Calculations on calcium hydroxychloride (Ca(OH)Cl) [P63mc] with r²SCAN+rVV10 yield a density of 2.46 g/cm^3, a decomposition energy (negative if stable) of -65 meV/atom and a crystal binding energy relative to isolated atoms of 4.58 eV per atom.
Measurements on DyGa3 (Pm-3m) find a volume of 19.48 Å³/atom (diffraction). Calculations on DyGa3 [Pm-3m] with r²SCAN, at 300 K with vibrations yield a r2SCAN volume at 300 K including vibrational effects of 19.25 Å3/atom.